1. bismuth tantalum oxide (BiTaO₄) (space group Cmc2₁, #36): r2SCANh volume 13.8 A^3/atom [experiment: BiTaO4 (Pnna): volume = 13.72 Å³/atom (diffraction)]
2. Ag4SiO4 (space group I-4m2): HSE calculated minimum direct band gap 2.67 eV
3. cesium chromium telluride (CsCrTe₂) (space group R3m, #160): r²SCAN highest magnetic moment on any atom 3.29 Bohr magnetons, J_s 0.00 T, E(lowest non-FM order) − E(FM) 0.0 meV per magnetic atom
4. BaCaMgAs2 (space group Cmc21): r2SCAN+rVV10 ρ 4.18 g/cm3, formation energy ΔE_cp relative to the most competing phases -35 meV/atom, cohesive energy (E_coh) 3.80 eV atom⁻¹
5. Sr2PbO4 (space group Pbam): r²SCAN formation enthalpy -2.27 eV atom⁻¹ [experiment: formation enthalpy = -1565 kJ/mol, or -2.317 eV/atom (powder, 298.15 K, isoperibol solution calorimetry in 6M HCl)]
6. Mn4Pd9O26 (space group Pnnm): r2SCAN+U magnetization M 0.00 μ_B/atom
7. Na2CrMoS4 (space group P3m1): r²SCAN highest magnetic moment on any atom 2.75 Bohr magnetons
8. hafnium tantalum niobium oxide (Hf₄TaNb₃O₁₈) (space group P1, #1), no spin: r2SCAN+rVV10 formation enthalpy -3.40 eV atom⁻¹
9. SrZnSb2 (space group Pnma): GGA-PBE formation enthalpy -0.57 eV atom⁻¹
10. zinc molybdenum selenide (ZnMo₃Se₄) (space group P1, #1): r²SCAN magnetization M 0.00 μ_B/atom
11. cesium iron oxide (CsFeO₂) (space group Ima2, #46): r2SCANh calculated minimum direct band gap 4.38 eV, ρ 4.98 g/cm3
12. In3GaS4 (space group Cm): r²SCAN calculated band-gap energy 1.50 eV
13. potassium iron oxide (KFe₃O₅) (space group R32, #155): PBE+U highest magnetic moment on any atom 3.86 Bohr magnetons, J_s 0.00 T, E(lowest non-FM order) − E(FM) -309 meV per magnetic atom
14. samarium copper iron oxide (Sm₂CuFeO₆) (space group P2₁/c, #14), element: Fe: PBEsol+U+V (U and V by linear response) (remark: 4f moments left out) maximum local magnetic moment (PBEsol+U+V) 3.79 Bohr magnetons
15. SiF₄ (space group I4̄3m, #217): r2SCAN+D4 lattice energy 40.1 kJ mol⁻¹
16. BaBeP₂O₇ (space group C2, #5): a fit to the RPA's screening (on r2SCAN's bands) screening wave vector 1.44 Å⁻¹